Calculated properties

B<sub>2</sub>O<sub>6</sub>Zn<sub>3</sub> (Pnnm)
functional: r²SCAN
bulk modulus: 156 GPa

AgCa<sub>4</sub>Zn<sub>3</sub> (Pmm2)
functional: r²SCAN
bulk modulus: 36 GPa

CsMgBi (Pnma)
functional: r2SCAN+rVV10
bulk modulus: 26 GPa

Ca2Ge4O9 (P-1)
functional: r²SCAN
bulk modulus: 55 GPa

SrLa2Al3O9 (P-3m1)
functional: r²SCAN
bulk modulus: 196 GPa

Pd9Au2Hg2InSb2 (Amm2)
functional: r²SCAN
bulk modulus: 136 GPa

F<sub>2</sub>N<sub>4</sub>ScY<sub>4</sub> (P-3m1)
functional: r2SCAN+rVV10
bulk modulus: 134 GPa

I<sub>12</sub>Mg<sub>7</sub>Te (R-3)
functional: r2SCAN+rVV10
bulk modulus: 23 GPa

Mo<sub>3</sub>O<sub>8</sub> (C2/m)
functional: r2SCAN+U
bulk modulus: 25 GPa

CuAl2O3(OH) (P21/c)
functional: r2SCAN+D4
bulk modulus: 159 GPa

CsKAl6O4N4 (C222)
functional: r2SCAN+rVV10
bulk modulus: 129 GPa

orthorhombic BaF2 (Pnma)
functional: r²SCAN
bulk modulus: 61 GPa
experimental value: bulk modulus 51 GPa (PbCl2 type)

Zn3InAl5Se12 (C2)
functional: r2SCAN+rVV10
bulk modulus: 46 GPa

AgBiS<sub>2</sub> (P3<sub>1</sub>21)
functional: r2SCAN+rVV10
bulk modulus: 37 GPa

Ba<sub>2</sub>Ca<sub>3</sub>N<sub>6</sub>Si<sub>2</sub> (C2/c)
functional: r²SCAN
bulk modulus: 95 GPa

Pd<sub>5</sub>TaTe<sub>2</sub> (I4/mmm)
functional: r²SCAN
bulk modulus: 44 GPa

OZr<sub>2</sub> (P-3m1)
functional: r²SCAN
bulk modulus: 172 GPa

delafossite AgFeO<sub>2</sub> (R-3m)
functional: r²SCAN
bulk modulus: 148 GPa

As<sub>2</sub>Os<sub>3</sub>S<sub>4</sub> (P2<sub>1</sub>/c)
functional: r²SCAN
bulk modulus: 173 GPa

B4As3P (Pmn21)
functional: r2SCAN+rVV10
bulk modulus: 151 GPa

NaPSn (P3m1)
functional: r2SCAN+rVV10
bulk modulus: 35 GPa

B<sub>8</sub>Ni<sub>7</sub>Pd<sub>2</sub> (C2/m)
functional: r²SCAN
bulk modulus: 257 GPa

BaO (P6<sub>3</sub>/mmc)
functional: r2SCAN+rVV10
bulk modulus: 63 GPa
experimental value: BaO (rock salt, Fm-3m): bulk modulus 75.4 GPa (298 K, adiabatic, Hill average of single-crystal constants, ultrasonic pulse)

Al<sub>2</sub>MgO<sub>4</sub> (P3m1)
functional: r²SCAN
bulk modulus: 196 GPa
experimental value: Al2MgO4 (Fd-3m): bulk modulus 199 GPa (single crystal, 295 K, Brillouin scattering)

As<sub>10</sub>Cs<sub>2</sub>Na<sub>2</sub>P<sub>2</sub>Si<sub>11</sub>Sn (P1)
functional: r²SCAN
bulk modulus: 25 GPa

CsZr4N5 (R-3m)
functional: r2SCAN+rVV10
bulk modulus: 168 GPa

Cd<sub>3</sub>HgS<sub>3</sub>Te (Cm)
functional: r2SCAN+rVV10
bulk modulus: 56 GPa

N<sub>17</sub>Nb<sub>16</sub> (Pmm2)
functional: r²SCAN
bulk modulus: 330 GPa

CsFO<sub>5</sub>Ta<sub>2</sub> (P4<sub>1</sub>2<sub>1</sub>2)
functional: r²SCAN
bulk modulus: 86 GPa

Cu<sub>3</sub>Ga<sub>3</sub>Se<sub>2</sub>Te<sub>4</sub> (C2)
functional: r2SCAN+rVV10
bulk modulus: 62 GPa

CN<sub>2</sub>Zn (I-42d)
functional: r²SCAN
bulk modulus: 79 GPa

Ta4SeS (P4mm)
functional: r2SCAN+D4
bulk modulus: 83 GPa